Calculated properties

Within r²SCAN, the (11-20) rhombohedral InScZnO4 surface [R3m] (d_slab = 6.8 Å) (remark: doubtful: it includes the strain energy of another functional's geometry) is found to have a surface energy γ of 1.2 J/m^2.

CaCu5-type LaNi5 was studied in r²SCAN, where its mean density of states in a window of roughly ±0.4 eV centred on E_F equals 0.869 states/eV per atom, its near-E_F spin polarization equals -55.22 % and its maximum local spin moment equals 0.465 μB.

Within GGA-PBEsol, a neutral Pb-on-Cd antisite in PbCdTe2 [R-3m] (28-atom cell) is found to have an avg. 1NN radial relaxation around the defect (+ outward, − inward) of 0.135 Å and a maximum host-atom displacement Δr_max of 0.145 Å.

beta-Li2SO4 [P21/c] was studied in GGA-PBEsol, where its average volume per atom equals 12 Å³ per atom. As measured, Li2SO4 (P21/c) has a volume of 11.70 Å³/atom (diffraction).

Within r²SCAN, the (100) tetragonal BeCdSn2P4 surface [I-4] (d_slab = 8.5 Å) is found to have a mean NN distance of 2.335 Å, a separation of the film's two opposite outermost atomic planes of 8.354 Å and a minimum atomic pair distance r_min of 2.185 Å.

the (010) monoclinic In2AlP3 surface [Cc] (d_slab = 12.2 Å) was studied in LDA, where its electron affinity equals 4.3 eV.

Within SCAN, a sheet of BiSbSeTe2 is found to have a calculated largest E_g near the Fermi energy of 0.902 eV and a calculated electronic gap between occupied and empty levels of 0.902 eV.

Within r²SCAN, a free-standing 2D crystal of VCl3 is found to have a maximum local spin moment of 1.956 μB.

the (001) rock-salt CsCl surface [Fm-3m] (d_slab = 10.4 Å) was studied in GGA-PBE (remark: doubtful: it includes the strain energy of another functional's geometry), where its surface energy γ equals 0.1 J/m^2.

Within PW91, monoclinic PtCoNi2Si4 [Pm] is found to have a mean density of states in a window of roughly ±0.4 eV centred on E_F of 0.316 states/eV per atom.

monoclinic Pt3NiSi4 [Cm] was studied in PET-OMat-S (machine-learned potential), where its formation energy from the elements equals -0.6 eV per atom.

Within GGA-PBEsol, the (100) orthorhombic In2NP surface [Pmn21] (d_slab = 3.8 Å) is found to have an ionization potential (IP) of 5.5 eV.